Within HISS, CdAg2SiSeTe3 (Cm) (-1.2% biaxial strain in the (100) plane) is found to have a cell volume per atom of 29.4 Å3/atom. Within PET-MAD-S 1.6 (machine-learned potential), ZnCd2CaSe4 (R3m) (at 2 GPa) is found to have a cell volume per atom of 27.6 Å3/atom. Within r²SCAN, VWTaO6 (P42nm) (remark: not the ground state) is found to have a cell volume per atom of 11.2 Å3/atom. BaInZnGa2 (F222) was studied in MACE-MPA-0 (machine-learned potential), where its cell volume per atom equals 24.5 Å3/atom. Within HSE, Sr2Ba3N2S2 (Cm) is found to have a cell volume per atom of 28.2 Å3/atom. HfTeCl2 (R3m) was studied in r²SCAN, where its cell volume per atom equals 22.6 Å3/atom. Within GGA-PBEsol, Ti8Mo2NiPt (I4/mmm) (+0.75% biaxial strain in the (100) plane) is found to have a cell volume per atom of 15.4 Å3/atom. AlRbPH (P63mc) was studied in PET-OMat-S (machine-learned potential), where its cell volume per atom equals 22.1 Å3/atom. RbYO2 (R-3m) was studied in DFT-LDA, where its cell volume per atom equals 18.5 Å3/atom. Within GGA-PBEsol, GeSi7 (P-4m2) (-3% uniaxial strain along [001]) is found to have a cell volume per atom of 20.1 Å3/atom. Within HSE, Co2WTa3 (Fmm2) is found to have a cell volume per atom of 14.9 Å3/atom. Within DFT-LDA, AlGa2BSb4 (P3m1) is found to have a cell volume per atom of 25.3 Å3/atom. NiCu4 (I4/m) (+2.4% biaxial strain in the (001) plane) was studied in r²SCAN, where its cell volume per atom equals 11.3 Å3/atom. Within r²SCAN, Pb5SSe3Te (I4mm) (-1.5% uniaxial strain along [001]) is found to have a cell volume per atom of 30.0 Å3/atom. CdHgSTe (R3m) was studied in r²SCAN, where its cell volume per atom equals 30.4 Å3/atom. Within SevenNet-0 (machine-learned potential), SnInO2 (R-3m) is found to have a cell volume per atom of 16.5 Å3/atom. Within PET-OMAD-S (machine-learned potential), GaAgSTe (I212121) is found to have a cell volume per atom of 25.0 Å3/atom. Ga4P2AsSb (P3m1) (-2% uniaxial strain along [1-100]) was studied in GGA-PBEsol, where its cell volume per atom equals 22.5 Å3/atom. Within r²SCAN, CdB2GeO6 (R-3) is found to have a cell volume per atom of 9.7 Å3/atom. 1T-platinum disulfide (at 1.5 GPa) was studied in DFT-LDA (remark: doubtful: it relaxed to a cell whose proportions differ from the given one's by over 8%), where its cell volume per atom equals 16.3 Å3/atom. As measured, PtS2 (P-3m1) at ambient pressure has a volume of 18.26 Å³/atom (diffraction). Pd2InCa (P4/mmm) was studied in TPSS, where its cell volume per atom equals 18.9 Å3/atom. Cd3PCl3 (Pm) was studied in HSE, where its cell volume per atom equals 31.6 Å3/atom. In experiments on Cd3PCl3 (P-3m1), the volume is 25.71 Å³/atom (diffraction). CaMg2NBi (P4/mmm) was studied in r2SCAN+D3(BJ), where its cell volume per atom equals 18.9 Å3/atom. Mg2Sc6C (Fm-3m) was studied in MS1, where its cell volume per atom equals 22.3 Å3/atom. BeMgCd2Se4 (P-42m) was studied in r2SCAN-L, where its cell volume per atom equals 24.9 Å3/atom. ZrSiN2O (Cc) was studied in GGA-PBEsol, where its cell volume per atom equals 15.3 Å3/atom. Ga4InP3As2 (I-4m2) was studied in DFT-LDA, where its cell volume per atom equals 21.6 Å3/atom. AlAg (Pmma) was studied in EAM (force field), where its cell volume per atom equals 17.0 Å3/atom. As measured, AlAg (R-3m) has a volume of 17.18 Å³/atom (diffraction). Within GGA-PBEsol, NiAs-type BaO (P63/mmc) (-3% biaxial strain in the (11-20) plane) is found to have a cell volume per atom of 19.3 Å3/atom. MgCd3SeS3 (Amm2) was studied in HSE, where its cell volume per atom equals 25.6 Å3/atom. Within vdW-DF2, NiPd2Ta (P4/mmm) (-1.2% biaxial strain in the (001) plane) is found to have a cell volume per atom of 15.7 Å3/atom. Within TM, SnGaKS4 (I-4) (-0.75% biaxial strain in the (001) plane) is found to have a cell volume per atom of 26.6 Å3/atom.